{"compound": "HfWO5", "space_group": "I4mm", "method": "PET-OMat-S (machine-learned potential)", "remark": "without LO-TO splitting", "top optical phonon [cm-1]": 991}
{"compound": "tetragonal AuMgNa4", "space_group": "I422, tetragonal", "method": "WC", "energy of formation [eV/atom]": -0.1}
{"compound": "rhombohedral BGaPSb", "space_group": "R3m, rhombohedral", "method": "rev-vdW-DF2", "energy of formation [eV/atom]": 0.0}
{"compound": "Cd5ZnS6", "space_group": "P3m1", "system": "+1% biaxial strain in the (0001) plane", "method": "GGA-PBEsol", "remark": "doubtful", "static permittivity": 10}
{"compound": "monoclinic HMoTi", "space_group": "Cm, monoclinic", "system": "-3% uniaxial strain along [001], other dimensions held", "method": "GGA-PBEsol", "density of states within about 0.2 eV of the Fermi level [states/eV per atom]": 0.695, "mean Fermi velocity [10⁵ m/s]": 3.708, "energy relative to the unstrained cell [meV/atom]": 10.93, "uniaxial stress, positive in tension [GPa]": -9.891}
{"compound": "trigonal ordered WS1.5Te0.5", "space_group": "P3m1, trigonal", "method": "DFT-LDA", "theoretical band gap [eV]": 0.0}
{"compound": "hexagonal ordered W0.25Mo0.75S2", "space_group": "P-6m2, hexagonal", "method": "DFT-LDA", "hole mass (harmonic mean over directions) [m_e]": 0.779}
{"compound": "purple gold (AuAl2)", "system": "at 5 GPa", "method": "EAM (force field)", "volume [Å³/atom]": 19, "observed": "AuAl2 (Fm-3m) at ambient pressure: volume = 18.00 Å³/atom (diffraction)"}
{"compound": "hexagonal FeGeLa", "space_group": "P-62m, hexagonal", "method": "SevenNet-0 (machine-learned potential)", "elastic constant C44 [GPa]": 32.87, "Poisson's ratio (Hill average)": 0.372, "longitudinal speed of sound in a polycrystal [km/s]": 3.283, "transverse speed of sound in a polycrystal [km/s]": 1.481, "elastic Debye temperature [K]": 181.0}
{"compound": "3R-molybdenum(IV) selenide", "system": "-0.75% biaxial strain in the (0001) plane", "method": "PBE+D3(BJ)", "lattice constant a [Å]": 3.259, "lattice constant c [Å]": 19.07, "density [g/cm³]": 7.210, "mean distance to the nearest neighbour [Å]": 2.523, "shortest distance from Se to its first shell of neighbours [Å]": 2.523, "longest distance from Se to its first shell of neighbours [Å]": 2.524, "observed": "unstrained MoSe2 (3-layer polytype, R3m): a = 3.292, c = 19.392 Å (powder); unstrained MoSe2 (P63/mmc): density = 6.9 g/cm³"}
{"compound": "tetragonal CNZr2", "space_group": "P4/mmm, tetragonal", "system": "+1.5% biaxial strain in the (100) plane", "method": "PET-MAD-S 1.6 (machine-learned potential)", "energy relative to the unstrained cell [meV/atom]": 7.991, "mean in-plane stress, positive in tension [GPa]": 6.662}
{"compound": "trigonal ReS8Sn2W", "space_group": "P3m1, trigonal", "method": "PET-OMat-S (machine-learned potential)", "remark": "doubtful: it includes the strain energy of another functional's geometry", "energy of formation [eV/atom]": -0.2}